{"compound": "YMoO3(010) slab", "space_group": "Pnma", "system": "on: cation", "method": "r2SCAN+U", "adsorption energy of NH3 on a metal or metalloid ion [eV]": -1.30}
{"compound": "TlPb4Se5(110) slab", "space_group": "I4/mmm", "method": "r2SCAN+rVV10", "work function [eV]": 4.5}
{"compound": "YGa3(0001) slab", "space_group": "P63/mmc", "method": "r2SCAN+rVV10", "work function [eV]": 4.0}
{"compound": "Co10Ge3O16", "space_group": "R-3m", "method": "DFT-HSE06", "calculated least direct gap [eV]": 3.36, "calculated band gap with spin-orbit coupling [eV]": 3.36, "density [g/cm³]": 5.97, "energy above competing phases [meV/atom]": 0}
{"compound": "TiAl3-type Pd3In(112) slab", "method": "DFT-r2SCAN", "surface energy [J/m²]": 1.3}
{"compound": "Li2CuSn", "space_group": "F-43m", "method": "DFT-r2SCAN", "volume [Å³ per atom]": 15, "expt.": "volume 15.49 Å³/atom (diffraction)"}
{"compound": "Rb4MgCl6(01-11) slab", "space_group": "R-3c", "method": "r2SCAN+rVV10", "surface energy [J/m²]": 0.3}
{"compound": "Pd15InBi4", "space_group": "P4/mmm", "system": "P_i center", "method": "DFT-r2SCAN", "binding energy of one added P atom [eV]": 0.69, "volume that one added P atom takes up [Å³]": 23.2, "change of the cell's net moment with one P atom added [μB]": 0.00}
{"compound": "Ba3ZnON2", "space_group": "P4/mmm", "system": "(110) surface", "method": "r2SCAN+rVV10", "surface energy [J/m²]": 0.5}
{"compound": "Y4N3(0001) slab", "space_group": "R-3m", "method": "r2SCAN+D4", "surface energy [J/m²]": 1.4}
{"compound": "Ca8La8MnFe8Sn7O48", "space_group": "P1", "method": "r2SCAN+U", "volume [Å³ per atom]": 12}
{"compound": "Ca8Zr3RuO16", "space_group": "C2/m", "method": "DFT-r2SCAN", "remark": "the magnetic order is undecided", "net magnetic moment [μB per atom]": 0.1}
{"compound": "Er2MgS4", "space_group": "Fd-3m", "method": "r2SCAN+rVV10", "density [g/cm³]": 4.86, "energy above competing phases [meV/atom]": 11, "expt.": "Er2MgS4 (MnY2S4 type, Cmc21): density 5.47 g/cm³ (X-ray)"}
{"compound": "ZrTa2C2", "space_group": "R-3m", "method": "r2SCAN+rVV10", "bulk modulus [GPa]": 256}
{"compound": "TaV3C(203) slab", "space_group": "Pnma", "method": "DFT-PBEsol", "surface energy [J/m²]": 3.1}
{"compound": "LiPr2Ir2", "space_group": "Immm", "method": "DFT-PBEsol", "remark": "4f levels left out", "calculated band gap [eV]": 0.0}
{"compound": "Cd8Si8CSb15", "space_group": "C2", "method": "HSEsol", "volume [Å³ per atom]": 28}
{"compound": "Ca16HfZr15O48", "space_group": "P-1", "method": "r2SCAN0", "calculated band gap [eV]": 6.9}
{"compound": "La13Ga2(110) slab", "space_group": "P-1", "method": "DFT-r2SCAN", "surface energy [J/m²]": 0.8}
{"compound": "CdSiN2(110) slab", "space_group": "Pna21", "method": "DFT-r2SCAN", "remark": "may be polar", "surface energy [J/m²]": 1.9}
{"compound": "orthorhombic Ag3Sn(001) slab", "method": "DFT-r2SCAN", "work function [eV]": 4.3}
{"compound": "Ni5Si3", "space_group": "P63/mcm", "method": "DFT-r2SCAN", "volume [Å³ per atom]": 11}
{"compound": "Ti6CN5", "space_group": "C2/m", "method": "DFT-r2SCAN", "formation energy [eV per atom]": -1.8}
{"compound": "LaPd2GaSi", "space_group": "P4/nmm", "system": "(112) surface", "method": "DFT-r2SCAN", "work function [eV]": 3.8}